Calculated properties

At the SevenNet-0 (machine-learned potential) level, Sr2BiTaO6 (Amm2, orthorhombic) shows an E_f of -2.4 eV/atom. At the mBJ level, BaH2GeO4 (I-42d, tetragonal) (remark: doubtful) shows a direction-averaged hole mass mh (harmonic mean) of 6.851 m_e. At the MACE-MPA-0 (machine-learned potential) level, NaAgSe (P4/nmm) (+0.75% biaxial strain in the (001) plane) (remark: without LO-TO splitting) shows a maximum zone-center phonon frequency (no LO-TO splitting) of 162 cm-1. According to r²SCAN, a freestanding sheet of TaSnS4 (under an in-plane biaxial strain of +1%) has a work function of 5.6 eV. According to PBEsol, Ba3Ti2SnO9 (Cmmm, orthorhombic) has a computed direct gap Eg,dir of 2.417 eV. At the r²SCAN level, LuMg3 (Pm-3m) shows a density of electronic states g(E) within roughly 0.2 eV on either side of the Fermi level of 0.698 states/eV per atom and a mean Fermi velocity ⟨vF⟩ of 5.856 10⁵ m/s. According to PBEsol, a freestanding sheet of In5GaSe6 (under an in-plane biaxial strain of +0.75%) (remark: doubtful) has an electron affinity (EA) of 4.5 eV. Experiment gives YAlO3 (perovskite structure, Pnma) a longitudinal speed of sound of 8.12 km/s (polycrystal) and a transverse speed of sound of 4.57 km/s (polycrystal). At the MACE-MPA-0+D3(BJ) (machine-learned potential) level, YAlO3 (R32, rhombohedral) shows an elastic stiffness constant C44 of 73.98 GPa, an isotropic Poisson ratio (VRH) of 0.311, a polycrystalline P-wave velocity of 7.773 km s⁻¹, an aggregate shear-wave velocity VS of 4.074 km s⁻¹ and a θD from elastic constants of 600.9 K. At the r²SCAN level, ordered TaWSe2.5Te1.5 (P3m1, trigonal) ((0001) in-plane biaxial strain of -1.5%) (remark: doubtful: the average over energy may be far from the value at the Fermi level itself, and can even change the other way) shows a density of electronic states g(E) within roughly 0.4 eV on either side of the Fermi level of 0.433 states/eV per atom. At the HSE06@PBE level, HfSiO4 (Ima2, orthorhombic) (-0.5% uniaxial strain parallel to [100]) shows a computed direct gap Eg,dir of 6.085 eV. According to PBEsol, Pd3Ru3GeSi2 (P-6) (on the lattice of Pd3Ni3GeSi2) has a density of electronic states g(E) within roughly 0.2 eV on either side of the Fermi level of 0.879 states/eV per atom. According to HSE06, a freestanding sheet of Li3AlGa2S6 has an ionization energy of 7.7 eV. At the PBE level, Al2ZrO5 (Cmcm, orthorhombic) (remark: doubtful: it includes the strain energy of another functional's geometry) shows an E_f of -3.1 eV/atom. At the r²SCAN level, ordered GaP0.25As0.75 (Amm2, orthorhombic) ((001) in-plane biaxial strain of -3%) shows a mean atomic volume of 21 Å³/atom. According to PBEsol, Al4PN3 (P-43m) has a mean atomic volume of 13 Å³/atom. At the PET-OMat-S (machine-learned potential) level, ordered SnHf0.5Ti0.5O3 (I4mm, tetragonal) (at a pressure of 8 GPa) shows a mean atomic volume of 13 Å³/atom. When unstrained RuP2 (Pnnm) is measured, the band gap is 1.0 eV (powder, 300 K, handbook value). At the HSE06 level, RuP2 (Pnnm) (on the lattice of RuAs2) shows a computed bandgap of 1.1 eV. At the HSE06 level, In3P2As (P3m1, trigonal) shows a computed direct gap Eg,dir of 0.542 eV. According to rev-vdW-DF2, ScB5N6 (P-62m) has a computed direct gap Eg,dir of 2.414 eV. At the PBE level, Rb2KVF6 (Fm-3m) shows a density of electronic states g(E) within roughly 0.2 eV on either side of the Fermi level of 0.755 states/eV per atom, a spin polarization ratio near the Fermi energy of 100 % and a maximum spin magnetic moment on a single atom of 1.815 Bohr magnetons. According to SevenNet-0 (machine-learned potential), Au3In2 (P-3m1, trigonal) has a mean atomic volume of 22 Å³/atom. In the lab, unstrained ZnS (4-layer polytype, P63mc) shows a volume of 19.81 Å³/atom (diffraction). According to PBE, 4H-ZnS ((0001) in-plane biaxial strain of +1.5%) has a mean atomic volume of 21 Å³/atom. At the SevenNet-0 (machine-learned potential) level, ordered BaHf0.5Zr0.5O3 (Fm-3m, cubic) shows a mean atomic volume of 15 Å³/atom. At the r2SCAN+SOC level, YInF6 (P4/mmm, tetragonal) (+1.5% biaxial (110) strain at constant perpendicular cell length) shows an E_strained − E_unstrained of 4.930 meV atom⁻¹ and a half-trace of the in-plane stress tensor (compression negative) of 2.669 GPa.